wurtzite MgTe [P63mc], neutral Mg vacancy, 36-atom cell; r²SCAN+D4; calculated widest DOS gap near the Fermi level EF: 2.700 eV; calculated gap between the highest occupied and lowest unoccupied levels: 0.000 eV [observed: undoped MgTe (β, wurtzite, P63mc): band gap = 3.49 eV (direct)]
Zn2SeTe [R3m], As substituting for Se, 1 in 7; LDA; calculated widest DOS gap near the Fermi level EF: 0.613 eV; calculated gap between the highest occupied and lowest unoccupied levels: 0.000 eV [observed: undoped ZnSe0.5Te0.5 (alloy, F-43m): band gap = 2.3 eV]
TiSi4C5 [R3m, #160], point defect N_C (site 4 of 5), 20% N substitution; LDA (remark: doubtful); calculated widest DOS gap near the Fermi level EF: 0.600 eV
MgZn2O3 (magnesium zinc oxide) [Pmm2, #25], neutral point defect V_O (site 2 of 4), 24 atoms/cell; GGA-PBE; calculated widest DOS gap near the Fermi level EF: 1.468 eV; calculated gap between the highest occupied and lowest unoccupied levels: 1.468 eV [observed: MgZn2O3 (alloy, P63mc): band gap = 3.99 eV (film, optical transmission)]
ordered CdS0.5Se0.5 [R3m, #160], point defect P_Se (site 2 of 2), 12.5% P substitution; r²SCAN (remark: doubtful: the moment doesn't fit the electron count, so bands are partly filled on this k-mesh); calculated widest DOS gap near the Fermi level EF: 0.796 eV; calculated gap between the highest occupied and lowest unoccupied levels: 0.000 eV
Ba2ZrPbO6 (barium zirconium lead oxide) [P4/mmm, #123]; rev-vdW-DF2; calculated widest DOS gap near the Fermi level EF: 1.343 eV; calculated gap between the highest occupied and lowest unoccupied levels: 1.343 eV
ordered Sn0.2Si0.8C [I-4, #82], neutral point defect C_Si, 40 atoms/cell; GFN1-xTB (tight binding); calculated widest DOS gap near the Fermi level EF: 1.985 eV; calculated gap between the highest occupied and lowest unoccupied levels: 1.985 eV
ordered ZnS0.5Se0.5 [P-4m2, #115], neutral point defect S_Se, 32 atoms/cell; GGA-PBEsol; calculated widest DOS gap near the Fermi level EF: 1.567 eV; calculated gap between the highest occupied and lowest unoccupied levels: 1.567 eV